Calculated properties

## MnFePtNi (P4mm)
DFT (r2SCAN) results
remark: not the ground state
net magnetic moment: 2.11 μB/atom

## La2HfRh4Si3 (P-4m2)
PET-MAD-S 1.6 (machine-learned potential) results
elastic constant C44: 42.34 GPa
Poisson's ratio (Hill average): 0.342
longitudinal speed of sound in a polycrystal: 4.652 km/s
transverse speed of sound in a polycrystal: 2.280 km/s
elastic Debye temperature: 289.1 K

## C10H10Cl4N2Pt (C2/m)
WC results
calculated smallest direct gap: 0.754 eV

## Sr₈AuN₄ (R-3m)
MACE-MPA-0 (machine-learned potential) results
remark: without LO-TO splitting
highest zone-center phonon frequency: 380 cm-1

## Mn2NiMoO6 (R3)
AM05 results
net magnetic moment: 0.79 μB/atom

## PbGaF₅ (C2/c)
DFT (r2SCAN) results
onset of strong absorption (10 per μm): 5.769 eV
reflectance at 589 nm: 5.353 %
refractive index at 589 nm: 1.602
extinction coefficient at 589 nm: 0.000
refractive index at 193 nm: 1.686
extinction coefficient at 193 nm: 0.774

## Hf₂Zr₆ON (Fm-3m), -0.5% uniaxial strain parallel to [110]
TM results
density of states within about 0.2 eV of the Fermi level: 0.798 states/eV per atom

## SrMg₃PbN₄ (Cm)
DFT (r2SCAN) results
density: 5.341 g/cm³
mean distance to the nearest neighbour: 2.150 Å
lattice constant a: 12.14 Å
lattice constant b: 3.498 Å
lattice constant c: 8.603 Å
β of the conventional cell: 133.9 °

## BaCaBiBr (R-3m)
DFT-PBEsol results
volume: 38.2 Å³/atom

## Ti₂CoPd (P4/mmm)
DFT (r2SCAN) results
density of states within about 0.2 eV of the Fermi level: 1.104 states/eV per atom
mean Fermi velocity: 2.311 10⁵ m/s

## Mn₆NO (R-3)
DFT-PBEsol results
remark: not the ground state; doubtful
lowest optical phonon at the zone centre (negative if imaginary): 118.3 cm⁻¹

## LiNbCoAl (F-43m)
hybrid DFT (HSE06) results
calculated band gap: 0.98 eV

## Zr₂MoGe₂ (P4/mbm)
DFT-PBEsol results
volume: 17.4 Å³/atom

## LiCd₂InTe₄ (I-42m)
DFT-PBEsol results
calculated smallest direct gap: 1.119 eV

## Co4Ni3Al (P2/m)
DFT-PBEsol results
mean distance from the Al site to its 12 nearest neighbours: 2.484 Å

## TiSi₃NbC₅ (P3m1)
DFT (r2SCAN) results
lattice constant a: 3.183 Å
lattice constant c: 13.31 Å
density: 4.053 g/cm³
mean distance to the nearest neighbour: 1.930 Å
shortest distance from Nb to its first shell of neighbours: 2.019 Å
longest distance from Nb to its first shell of neighbours: 2.172 Å

## Ba₂PbTeO₆ (C2/m)
SevenNet-0 (machine-learned potential) results
volume: 16.8 Å³/atom

## titanium(III) oxide (Ia-3)
MACE-MPA-0 (machine-learned potential) results
shear modulus (Hill average): 36.35 GPa
Young's modulus (Hill average): 101.6 GPa
elastic constant C11: 211.9 GPa
elastic constant C12: 143.3 GPa
elastic constant C44: 37.77 GPa
Poisson's ratio (Hill average): 0.398
experiment: Ti2O3 (α-Al2O3 type, R-3c): shear modulus = 93.92 GPa (300 K, Hill average of single-crystal constants, ultrasonic pulse), Poisson's ratio = 0.302 (296 K, Hill average of single-crystal constants, ultrasonic pulse)

## Sc₃AlO (Pm-3m)
DFT-PBEsol results
Poisson's ratio (Hill average): 0.235
longitudinal speed of sound in a polycrystal: 7.543 km/s
transverse speed of sound in a polycrystal: 4.439 km/s
elastic Debye temperature: 576.8 K

## BaLa₂Ir (R-3m), -1% (0001) biaxial strain
AM05 results
calculated band gap: 0.00 eV

## Pd₉AuSn₂ (P-3m1)
MACE-MPA-0 (machine-learned potential) results
lowest optical phonon at the zone centre (negative if imaginary): 37.95 cm⁻¹

## Ti₂PtCuAl₂ (P-6m2), -2.4% uniaxial strain parallel to [1-100]
EAM (force field) results
volume: 15.8 Å³/atom

## RbK₄CuSb₂ (R-3m)
DFT-PBEsol results
remark: without LO-TO splitting
highest zone-center phonon frequency: 246 cm-1

## HgZn₃S₄ (P3m1), +2% (0001) biaxial strain
DFT (r2SCAN) results
static dielectric constant: 11.2

## K₅HF₄ (R-3m)
vdW-DF results
mean electron effective mass: 0.56 m_e

## AuAlTeSe (P4mm)
MACE-MPA-0 (machine-learned potential) results
volume: 23.4 Å³/atom

## tetrafluorobenzene (P2₁/c), at 8 GPa
DFT (LDA) results
volume: 7.9 Å³/atom
experiment: C6H2F4 (P21/c) at ambient pressure: volume = 11.81 Å³/atom (173 K, diffraction)

## AuInGeSe₄ (I-4), in the unit cell of AgInGeSe₄
DFT-PBEsol results
calculated smallest direct gap: 0.380 eV

## InAl₂BP₄ (Imm2)
DFT (LDA) results
remark: doubtful: the average over energy may be far from the value at the Fermi level itself, and can even change the other way
density of states within about 0.2 eV of the Fermi level: 0.378 states/eV per atom

## NbW3Se5Te3 (P3m1), -3% uniaxial strain along [0001]
r2SCAN+rVV10 results
lattice constant a: 3.432 Å
lattice constant c: 26.14 Å
density: 8.855 g/cm³
mean distance to the nearest neighbour: 2.597 Å
shortest distance from Se to its first shell of neighbours: 2.542 Å
longest distance from Se to its first shell of neighbours: 2.566 Å

## KScC2O6 (R-3)
RPA@r2SCAN results
formation energy: -2.25 eV/atom

## L12 PtNi₃, spin polarisation off
OFR2 results
volume: 11.6 Å³/atom